Computed values

Compound & Symmetry & System & Method & Remark & net magnetic moment μ [Bohr magnetons per atom] & measured \\
\hline
NaCoF$_{6}$ & R-3, #148 & - & BLYP+SOC & - & 0.25 & - \\
Gd$_{3}$ScO & Pm-3m, #221 & - & PBEsol+SOC & not the ground state & 4.29 & - \\
Co4Hf3Ga & Im-3m & - & r2SCAN & - & 0.38 & - \\
GdSnN & P4/nmm, #129 & 2 GPa & PBEsol & - & 2.20 & - \\
Co$_{2}$Si (dicobalt silicide) & P-62m, #189 & - & r2SCAN & - & 0.68 & - \\
NbFePtPd & I-4m2, #119 & constrained to the VFePtPd lattice & PBEsol & - & 0.42 & - \\
MgVCl6 & R-3 & - & r2SCAN & - & 0.12 & - \\
TiAu$_{2}$ & I4/mmm, #139 & uniaxial strain ∥ [100]: +0.8% & PBEsol & - & 0.09 & - \\
Mn2Co3Tl & Cmmm & on the lattice of Mn2Co3Al & PBEsol & - & 1.36 & - \\
TaRhNiLi & I-4m2, #119 & constrained to the TaRhNiCu lattice & r2SCAN & - & 0.00 & - \\
L21 TiCo$_{2}$Al & - & uniaxial strain ∥ [110]: -1% & r2SCAN+SOC & - & 0.25 & unstrained TiCo2Al (Fm-3m): saturation moment per atom 0.1875 μB (5 K, SQUID magnetometry) \\
TiCoIrAl & Pmmm, #47 & - & HISS & - & 0.27 & - \\
VRh & Pm-3m, #221 & - & LDA & - & 0.72 & - \\
Cu$_{2}$RuBr$_{6}$ & R-3, #148 & - & HSE06 & - & 0.22 & - \\
Cr$_{2}$Ni$_{3}$Pt$_{3}$ & Fmmm, #69 & - & r2SCAN & - & 0.97 & - \\
full-Heusler HfCo$_{2}$Ga & - & - & BEEF-vdW & - & 0.25 & saturation moment per atom 0.15 μB \\